Simulation summary

formula  symmetry  case  method  remark  result  experimental value
CdNi4La  Pmma  -  r2SCAN  -  atomic volume 15.7 Å³ per atom  -
Si: silicon with 1 B and 1 C added, in charge state +1, structure 4bbdd0  -  -  Ours   (PBEsol)  -  E − E_start -0.43 eV  -
Rh3HfB  Pm-3m  -  r2SCAN+rVV10  -  ρ 12.13 g/cm3; decomposition energy ΔEd (compound minus competing phases) 51 meV atom⁻¹; cohesive energy 6.90 eV/atom; D(EF) 0.02 per eV per atom  -
Ca3AsN  Im-3  -  r2SCAN  -  ΔEf -1.29 eV/atom  -
ordered MgNiGe0.5Si0.5  P4/nmm  -  r2SCAN  -  magnetic moment per atom 0.00 Bohr magnetons per atom  -
InCdIO6  P321  -  HSE06+D3  -  magnetic moment per atom 0.00 Bohr magnetons per atom  -
Th2N2S  P-3m1  -  HSE06  -  theoretical min. direct gap 2.59 eV; ρ 9.07 g/cm3; decomposition energy ΔEd (compound minus competing phases) -295 meV atom⁻¹  density 9.04 g/cm³ (Ce2O2S type, X-ray density, X-ray diffraction)
PtPdCa2  Fm-3m  (111) surface  PBE  -  WF 3.18 eV  -
surface of H3CO–Si–CH2–Si(O)–NH2 dimers subjected to a strain of +0.2%  -  -  r2SCAN ΔSCF with a full core hole  -  O 1s chemical shift 0.10 eV; N 1s chemical shift 0.12 eV; left-atom Si 2p BE shift 1.21 eV; Si 2p binding energy shift of the right atom 1.35 eV  -
STF-type SiO2 (284 K, 2.2 bar)  -  -  PBE-D3(BJ)  -  ΔE vs. quartz 10.8 kJ/mol per T  -
AcGaO3  R-3c  no spin  r2SCAN  -  ρ 9.30 g/cm3; cohesive energy 5.94 eV/atom  -
MgPr  Pm-3m  -  r2SCAN  -  atomic volume 30.2 Å³ per atom  volume 29.32 Å³/atom (diffraction)
PbTlI3  Cmcm  -  HSE06  -  theoretical E_gap 2.76 eV  band gap 2.3 eV
HgZr2H2  I4/mmm  (102) surface  r2SCAN+rVV10  -  E_surf 1.80 J m⁻²  -
La4Ra3O9  R3  element: O, temperature: 1200, vacancies: 2  PET-MAD corrected by r2SCAN, by classical dynamics  the mean slope of a curved Arrhenius plot  O diffusion activation energy Ea (2% of O sites vacant, MD with a DFT-corrected MLIP) 0.95 eV  -
Cu with 0.14% Zr, 120 nm grains and Σ5(310) boundaries  -  -  PBE  -  activation energy for host-metal diffusion in the solute-covered grain boundary 1.36 eV; segregation energy ΔE_seg -1.80 eV  -
zircon-type VScO4  -  -  r2SCAN  -  ρ 3.78 g/cm3; decomposition energy ΔEd (compound minus competing phases) -55 meV atom⁻¹; cohesive energy 6.48 eV/atom  density 3600 kg/m³
AlAuTh  P-62m  (0001) surface  r2SCAN+rVV10  -  E_surf 1.67 J m⁻²  -
RhCuK2Cl6  C2/m  -  rev-vdW-DF2  -  ρ 3.17 g/cm3  -
Sn in Al48N48 at +2% strain  -  -  HSE (32% exact exchange)  -  excess energy over the unstrained binary constituents 8 meV per cation  -
LaHSe  P6_3/mmc  -  r2SCAN+rVV10  -  magnetic moment per atom 0.00 Bohr magnetons per atom  -
YbCs2I4  I4/mmm  -  r2SCAN+rVV10  -  magnetic moment per atom 0.00 Bohr magnetons per atom  -
cristobalite-type BAsO4  I-4  -  r2SCAN+rVV10  -  ρ 3.71 g/cm3; decomposition energy ΔEd (compound minus competing phases) -52 meV atom⁻¹; cohesive energy 5.32 eV/atom  density 3.64 g/cm³ (tetragonal, 298 K)
Ba2Pd2H  Amm2  -  r2SCAN  -  atomic volume 24.4 Å³ per atom  -